DFT results

OFR2 run on LuVO3 (Pnma, no. 62) finished: average DOS within approximately ±0.4 eV of the Fermi level = 0.382 states/eV per atom, spin polarization around the Fermi energy = 99.95 %, maximum site-projected spin moment = 1.806 μB; vs experimental value: ordered moment 1.2 μB (single crystal, for V, single-crystal neutron diffraction and spherical neutron polarimetry)
r2SCAN+rVV10 run on Mn2Ni5Ge (Pbam, no. 55), Co substituting for Ni (site 3 of 3), substituted fraction x = 1/20 finished: average DOS within approximately ±0.4 eV of the Fermi level = 0.426 states/eV per atom, spin polarization around the Fermi energy = -12.05 %, total spin moment m_s of the cell = 41.88 μB, maximum site-projected spin moment = 3.715 μB
vdW-DF2 run on Hf2Ru6B (Fm-3m, no. 225), Ga substituting for B, substituted fraction x = 1/4 finished: average DOS within approximately ±0.4 eV of the Fermi level = 1.181 states/eV per atom
r2SCAN meta-GGA run on AgIn (P6/mmm, no. 191) finished: average DOS within approximately ±0.4 eV of the Fermi level = 0.339 states/eV per atom
GGA-PBEsol run on Hf4CN3 (C2/m, no. 12), neutral N vacancy (site 4 of 4), 48-atom host supercell finished: average DOS within approximately ±0.4 eV of the Fermi level = 0.259 states/eV per atom
WC run on Zn2Si (Fm-3m) finished: average DOS within approximately ±0.4 eV of the Fermi level = 0.268 states/eV per atom
AM05 run on AuTlSb (Pna21), Pb substituting for Tl (site 2 of 2), 1 in 8 finished: average DOS within approximately ±0.4 eV of the Fermi level = 0.332 states/eV per atom
rev-vdW-DF2 run on Mg4ZrNb3N8 (R-3m, no. 166) finished: average DOS within approximately ±0.4 eV of the Fermi level = 0.287 states/eV per atom
r2SCAN+D3(BJ) run on Ru2PtAg (Cm, no. 8), neutral Ru antisite on the Pt site, 36-atom host supercell finished: average DOS within approximately ±0.4 eV of the Fermi level = 0.843 states/eV per atom
r2SCAN meta-GGA run on TaW8 (I4/mmm, no. 139), neutral Ta antisite on the W site (next to 8 W), 27-atom host supercell (remark: doubtful) finished: average DOS within approximately ±0.4 eV of the Fermi level = 0.398 states/eV per atom
r2SCAN+SOC run on W2Ir9Pd (P4/mmm, no. 123), neutral Ir antisite on the W site, 48-atom host supercell finished: average DOS within approximately ±0.4 eV of the Fermi level = 0.693 states/eV per atom
r2SCAN meta-GGA run on Ti2Co4Al3 (P-3m1, no. 164), Si substituting for Al (14-fold site), substituted fraction x = 1/12 finished: average DOS within approximately ±0.4 eV of the Fermi level = 0.415 states/eV per atom, spin polarization around the Fermi energy = 28.73 %, total spin moment m_s of the cell = 16.2 μB, maximum site-projected spin moment = 1.299 μB